DFT results

We ran HSE06 on monoclinic InGa3Al2P6 (C2) and found that its volume is 21.2 Å³/atom. We ran PET-MAD-S 1.6 (machine-learned potential) on vysotskite (PdS) (P42/m) and found that its volume is 17.4 Å³/atom. As measured, it has a volume of 17.07 Å³/atom (diffraction). When Ga2BP3 (P3m1) is calculated with HSE06, the volume is 17.4 Å³/atom. We ran PBEsol on tetragonal SmCoSb2 (P4/nmm) and found that its volume is 22.4 Å³/atom.